Calculated properties

r2SCAN+rVV10 predicts that Al11O15N (P1) has a compression modulus of 223 GPa.
r2SCAN meta-GGA gives orthorhombic TaRe2B (Cmcm, No. 63) a compression modulus of 340 GPa.
r2SCAN+rVV10 gives triclinic ordered Ag2Te0.5S2.5 (P-1, No. 2) a compression modulus of 29 GPa.
r2SCAN meta-GGA gives orthorhombic Ba2MoN3 (Cmce, No. 64) a compression modulus of 71 GPa.
r2SCAN meta-GGA gives LiMn2Al8 (Cm) a compression modulus of 85 GPa.
r2SCAN meta-GGA gives orthorhombic ScIrSi2 (Pnma, No. 62) a compression modulus of 161 GPa.
r2SCAN meta-GGA gives Nb4Zn2C (Fd-3m) a compression modulus of 198 GPa.
r2SCAN+rVV10 gives orthorhombic In4Se3 (Pnnm, No. 58) a compression modulus of 34 GPa.
r2SCAN+rVV10 predicts that monoclinic Sc3SiSe2 (C2/c, No. 15) has a compression modulus of 87 GPa.
r2SCAN meta-GGA predicts that monoclinic BaSb2Se4 (P21/c, No. 14) has a compression modulus of 25 GPa.
r2SCAN+rVV10 gives Mg2Ga2Se4S (P-3m1) a compression modulus of 41 GPa.
r2SCAN+rVV10 gives 4H-SiC a compression modulus of 230 GPa. As measured, it has a bulk modulus of 220 GPa (4H, 300 K, adiabatic, from measured elastic constants).
r2SCAN meta-GGA predicts that orthorhombic YSi3 (Cmcm, No. 63) has a compression modulus of 91 GPa.
r2SCAN meta-GGA gives orthorhombic DyFe5B2 (Immm, No. 71) a compression modulus of 171 GPa.
r2SCAN+rVV10 gives colquiriite LiCaAlF6 a compression modulus of 78 GPa.
r2SCAN+rVV10 predicts that cubic EuTiO3 (Pm-3m, No. 221) has a compression modulus of 201 GPa. When it is measured, the bulk modulus is 180.9 GPa (cubic perovskite, powder, 300 K, high-pressure x-ray diffraction).